DFT results

With DFT (LDA), we obtain for CrOPdSe (Cm, No. 8) (under +3.38% shear between [010] and [100]) a near-Fermi-level density of states (DOS, window half-width ≈ 0.4 eV) of 0.640 states/eV per atom, a largest local magnetic moment (spin contribution) of 1.946 Bohr magnetons, an E_strain of 1.926 meV/atom and a shear stress component of 1.342 GPa.

With DFT-PBEsol, we obtain for VIr2NbO8 (Pm) (remark: doubtful: the average over energy may be far from the value at the Fermi level itself, and can even change the other way) a near-Fermi-level density of states (DOS, window half-width ≈ 0.4 eV) of 0.465 states/eV per atom.

With PBE+D3(BJ), we obtain for ordered W₀.₅Mo₀.₅Te₂ (P2₁/m, No. 11) (-1.2% uniaxial deformation along [010]) a near-Fermi-level density of states (DOS, window half-width ≈ 0.4 eV) of 0.341 states/eV per atom, an E_strain of 1.248 meV/atom and a uniaxial stress (tension positive) of -1.216 GPa.

Calculations on MgO₁₀Sr₄Ti₃ (I-4m2, No. 119) with DFT-PBE yield a near-Fermi-level density of states (DOS, window half-width ≈ 0.4 eV) of 0.293 states/eV per atom.

With DFT-PBE, we obtain for Zr2CO (P4/mmm) a near-Fermi-level density of states (DOS, window half-width ≈ 0.4 eV) of 0.367 states/eV per atom and an energy relative to the R-3m ordering of 94.50 meV/atom.

Calculations on AlW₂ (P4₂/mnm, No. 136) with AM05 yield a near-Fermi-level density of states (DOS, window half-width ≈ 0.4 eV) of 0.531 states/eV per atom.

With DFT (LDA), we obtain for ordered WGe₀.₂₅Si₁.₇₅ (Pm, No. 6) (under +5.4% shear between [100] and [010]) a near-Fermi-level density of states (DOS, window half-width ≈ 0.4 eV) of 0.167 states/eV per atom.

Experiment gives PtMnSb (half-Heusler, F-43m) an ordered moment of 4.02 μB (for Mn, spin moment only, XMCD sum rules). Calculations on PtMnSb (I-4m2) with DFT (LDA) (remark: not the ground state) yield a near-Fermi-level density of states (DOS, window half-width ≈ 0.4 eV) of 0.536 states/eV per atom and a largest local magnetic moment (spin contribution) of 3.716 Bohr magnetons.

With PW91, we obtain for CNNbZr (P4mm, No. 99) (ε = +3% along [001], all other strain components zero) a near-Fermi-level density of states (DOS, window half-width ≈ 0.4 eV) of 0.400 states/eV per atom.

Calculations on MoO₉Te₂ (P4/mmm, No. 123) with DFT-r2SCAN yield a near-Fermi-level density of states (DOS, window half-width ≈ 0.4 eV) of 0.124 states/eV per atom.

With DFT-r2SCAN, we obtain for KCo2In9 (P6/mmm) (-3% biaxial strain in the (10-10) plane) a near-Fermi-level density of states (DOS, window half-width ≈ 0.4 eV) of 0.277 states/eV per atom, an E_strain of 15.44 meV/atom and an average of the two in-plane principal stresses (tension taken as positive) of -3.723 GPa.

With DFT (LDA), we obtain for Co₃RuSi₈ (C2/m, No. 12) (at p = 20 GPa) a near-Fermi-level density of states (DOS, window half-width ≈ 0.4 eV) of 0.370 states/eV per atom.

With PBE+U, we obtain for NbSe₈Ta₂V (Pmmm, No. 47) a near-Fermi-level density of states (DOS, window half-width ≈ 0.4 eV) of 0.452 states/eV per atom, a spin polarisation of the electronic states near the Fermi level of 15.28 % and a largest local magnetic moment (spin contribution) of 1.985 Bohr magnetons.

In experiments on unstrained Fe2O5P (Pnma), the ordered moment is 4.22 μB (for Fe, the larger of two iron sites, at 12.1 K). With DFT-PBEsol, we obtain for β-Fe₂O₅P (ε = +1% along [110], all other strain components zero) a near-Fermi-level density of states (DOS, window half-width ≈ 0.4 eV) of 0.532 states/eV per atom, a largest local magnetic moment (spin contribution) of 3.551 Bohr magnetons, an E_strain of 0.970 meV/atom and a uniaxial stress (tension positive) of 2.757 GPa.

Calculations on Al₅Cu (P-3m1, No. 164) (using the TiAl₅ cell parameters) with DFT-PBE yield a near-Fermi-level density of states (DOS, window half-width ≈ 0.4 eV) of 0.385 states/eV per atom.

Calculations on half-Heusler AuLiSb with DFT-PBEsol yield a near-Fermi-level density of states (DOS, window half-width ≈ 0.4 eV) of 0.416 states/eV per atom.

With DFT-PBEsol, we obtain for C₅Si₇ (P3m1, No. 156) (at p = 6 GPa) (remark: doubtful: the k-mesh, or the interpolation on it, may be too coarse) a near-Fermi-level density of states (DOS, window half-width ≈ 0.4 eV) of 0.215 states/eV per atom.

With DFT-PBEsol, we obtain for CoFeO₂ (P2/m, No. 10) (-0.75% (100) biaxial strain) (remark: doubtful: the average over energy may be far from the value at the Fermi level itself, and can even change the other way) a near-Fermi-level density of states (DOS, window half-width ≈ 0.4 eV) of 0.578 states/eV per atom.

With DFT-PBEsol, we obtain for SrIrCd4 (Pmma) (+3% biaxial strain in the (001) plane) a near-Fermi-level density of states (DOS, window half-width ≈ 0.4 eV) of 0.448 states/eV per atom, an E_strain of 9.690 meV/atom and an average of the two in-plane principal stresses (tension taken as positive) of 2.184 GPa.

With DFT-PBE, we obtain for B₂Mo₅Si (T2) (at p = 10 GPa) a near-Fermi-level density of states (DOS, window half-width ≈ 0.4 eV) of 0.584 states/eV per atom.

Calculations on Mo₂N₆NbZr₃ (Cm, No. 8) (-0.5% (010) biaxial strain) with DFT-PBEsol yield a near-Fermi-level density of states (DOS, window half-width ≈ 0.4 eV) of 0.307 states/eV per atom, an E_strain of 1.088 meV/atom and an average of the two in-plane principal stresses (tension taken as positive) of -2.995 GPa.

With DFT (LDA), we obtain for Ge4S6TeSe (Pm) (on the lattice of Sn4S6TeSe) a near-Fermi-level density of states (DOS, window half-width ≈ 0.4 eV) of 0.313 states/eV per atom.

Calculations on Fe₃Ru₃Si₄Y₂ (P2/m, No. 10) with revPBE+U yield a near-Fermi-level density of states (DOS, window half-width ≈ 0.4 eV) of 0.775 states/eV per atom, a spin polarisation of the electronic states near the Fermi level of -36.81 % and a largest local magnetic moment (spin contribution) of 1.493 Bohr magnetons.

Calculations on S₈Ti₂VW (Cmm2, No. 35) ((001) in-plane biaxial strain of +3.6%, no out-of-plane cell relaxation) with TPSS yield a near-Fermi-level density of states (DOS, window half-width ≈ 0.4 eV) of 0.637 states/eV per atom.